rhombohedral AlAsGaN (R3m, no. 160), (11-20)-oriented surface, slab thickness = 3.5 Å by GGA-PBEsol => electron affinity 3.31 eV
rhombohedral GaInSe2 (R3m, no. 160), sheet, 1L nanosheet by HSE06@PBE (remark: doubtful) => electron affinity 3.96 eV
CaPbTe2 (R-3m), (11-20) surface, 4.5 Å film by GGA-PBEsol => electron affinity 2.92 eV
tetradymite-type Sb2SeTe2 (R-3m, no. 166), sheet, 2L by rVV10 => electron affinity 4.68 eV
monoclinic HZO (P21/c, no. 14), (001)-oriented surface, slab thickness = 10.8 Å by GGA-PBEsol => electron affinity 3.03 eV
TiO2 (Pnma), (001) surface, 13.5 Å film by GGA-PBEsol => electron affinity 3.99 eV; vs experiment: TiO2 (phase not stated): electron affinity = 4.1 eV (from conduction band minimum versus vacuum)
CsRbO2 (Imm2), (100) surface, 6.3 Å film by r2SCAN meta-GGA => electron affinity 0.87 eV
tetragonal lanthanum copper oxytelluride (P4/nmm, no. 129), (100)-oriented surface, slab thickness = 8.3 Å by MS2 => electron affinity 1.91 eV
monoclinic MoS3SeW (Cm, no. 8), sheet, 2L by GGA-PBE (remark: doubtful) => electron affinity 4.54 eV
Bi5SbSe9, sheet by HSE06+D3(BJ) => electron affinity 4.81 eV
cubic gallium antimonide, (110)-oriented surface, slab thickness = 13.0 Å by GGA-PBEsol => electron affinity 4.12 eV; vs experiment: electron affinity = 4.06 eV (single crystal, (110) face, photoelectric threshold minus gap)
tetragonal zirconium oxysulfide, (100)-oriented surface, slab thickness = 7.2 Å by rSCAN => electron affinity 4.01 eV
rock-salt LiCl (Fm-3m), (001) surface, 10.1 Å film by HSEsol => electron affinity 0.98 eV
orthorhombic Ge2HfPt (Pmn21, no. 31), (100)-oriented surface, slab thickness = 3.8 Å by GGA-PBEsol => electron affinity 4.12 eV
rock-salt CaSe (Fm-3m), (110) surface, 10.4 Å film by GGA-PBEsol => electron affinity 2.65 eV; vs experiment: CaSe (Fm-3m): electron affinity = 2.32 eV (temperature dependence of conductivity and thermionic emission)
cubic magnesium stannide, (111)-oriented surface, slab thickness = 7.8 Å by GGA-PBEsol => electron affinity 3.11 eV